First-principles data

(0 1 0)-oriented TaNbSb2 surface [Imm2], 9.3 Å film; DFT (PBEsol); work function φ: 4.6 eV
Cr2GaC MAX phase [P63/mmc], (11-20) surface, 7.1 Å film; DFT (PBE) (remark: doubtful); D(E) averaged from about 0.2 eV below to about 0.2 eV above E_F: 1.137 states/eV per atom
MgSiTe3 [R3m], atomically thin sheet, 1 layer; rVV10 (remark: doubtful); work function φ: 5.0 eV
TaPtAl2 [Pmc21]; DFT (PBEsol); ΔH_f: -0.5 eV per atom
(11-20)-oriented Be2YTaSi2 surface [P-3m1], 7.4 Å film; DFT (PBEsol); surface energy: 1.8 J/m^2
Sc9B3In2Sn [P-3m1]; TPSS (remark: doubtful); D(E) averaged from about 0.4 eV below to about 0.4 eV above E_F: 0.633 states/eV per atom
zircon thorium germanate, Ta replacing Th, 1 in 6; PET-OMat-S (machine-learned potential); substitution energy: 5.5 eV
(11-20)-oriented GaAlNAs surface [P3m1], 10.6 Å film; DFT (PBEsol); calculated direct band gap: 0.339 eV
Sb3GaSe4Te2, atomically thin sheet; DFT (LDA) (remark: doubtful); electron affinity (EA): 4.7 eV
In5AlN2Sb4 [Pm], neutral Sb vacancy (site 1 of 4), 24-atom cell, from the pure elements; MACE-MPA-0 (machine-learned potential); E_form: 1.2 eV
Sc5InN6 [C2/m], (100) surface, 14.3 Å film; DFT (PBEsol); surface energy: 2.8 J/m^2
HfTiS2Se2 [Pm], atomically thin sheet, 1 layer; rev-vdW-DF2 (remark: doubtful: the gap is so narrow that the bands may be crossed or inverted); calculated energy band gap: 0.1 eV
(0 1 0)-oriented WVO4 surface [Cmmm], 6.9 Å film; DFT (PBE); net spin moment: 0.4 Bohr magnetons per atom
(1 0 0)-oriented monoclinic aluminum niobate surface, 17.5 Å film; DFT (PBE); VBM depth below vacuum: 7.6 eV
Ge3SiO8 [C2], Al replacing Ge (site 2 of 2), 1 in 6; HSE06@PBE; calculated widest DOS gap near the Fermi level E_F: 5.045 eV; calculated E_LUMO − E_HOMO: 0.576 eV; M_tot per cell: 1 Bohr magnetons; max. atomic spin moment m_s: 0.129 Bohr magnetons
(0 1 0)-oriented AgCu4Al5 surface [Cm], 8.2 Å film; DFT (r2SCAN) (remark: doubtful: it includes the strain energy of another functional's geometry); surface energy: 1.3 J/m^2
(1 0 0)-oriented TiBrCl surface [P4/nmm], 4.6 Å film; DFT (LDA); max. atomic spin moment m_s: 2.094 Bohr magnetons
NaCl-type ytterbium monosulfide; PET-OMat-S (machine-learned potential); volume: 20 Å³ per atom [experimental value: volume 22.87 Å³/atom (diffraction)]
ScZrGa2Ge2 [Amm2], neutral Sc vacancy, 36-atom cell, from the pure elements; PET-OMat-S (machine-learned potential); E_form: 2.7 eV
bismuth oxyselenide (Bi2O2Se) [I4/mmm], (1 0 0)-oriented surface, 3.9 Å film; PBE+D3(BJ) (remark: doubtful: it includes the strain energy of another functional's geometry); surface energy: 0.6 J/m^2
V6Ni16Si7 G-phase, Ge replacing Si (site 2 of 2), 1 in 7; MACE-MPA-0 (machine-learned potential); substitution energy: 1.2 eV
indium monosulfide (InS) [R3m], atomically thin sheet, 4 layers; PET-MAD-S 1.6+D3(BJ) (machine-learned potential); cleavage energy: 0.3 J/m^2
IrNi2Cu [Pmmm]; PET-OMat-S (machine-learned potential); ΔH_f: 0.0 eV per atom
LaCr2BO6 [R32], neutral La vacancy, 40-atom cell, from the pure elements; DFT (PBE); E_form: 5.4 eV
CdCl2-type nickel chloride, atomically thin sheet, 1 layer; DFT (LDA); max. atomic spin moment m_s: 1.413 Bohr magnetons
2H-tin disulfide [P-3m1], atomically thin sheet, 2 layers; r²SCAN+D3(BJ); CBM effective mass: 0.40 mₑ
Al3As2Sb [P3m1], Sn replacing Sb, 1 in 4; r²SCANh; calculated E_LUMO − E_HOMO: 0.000 eV
Nb6C5N [P-31m]; PET-OMAD-S (machine-learned potential); shear modulus (VRH average): 149.2 GPa; Young's modulus E in the Hill approximation: 381.5 GPa; max. Γ phonon freq. (computed cell): 720.1 cm⁻¹; ΔE_mix vs. P63/mmc NbN and P63/mmc NbC: -16.01 meV atom⁻¹
silica (SiO2), (010)-oriented film, about 9 Å thick; SCAN; VBM depth below vacuum: 6.9 eV
(1 0 0)-oriented ScGaO3 surface [Pnma], 5.4 Å film; DFT (PBE); electron affinity (EA): 3.5 eV
GeSi7 [P3m1], Bi replacing Ge, 1 in 4; DFT (r2SCAN); substitution energy: 1.9 eV
FeSi-type PtAl, neutral Pt vacancy, 32-atom cell, Al-rich; DFT (r2SCAN); E_form: 0.0 eV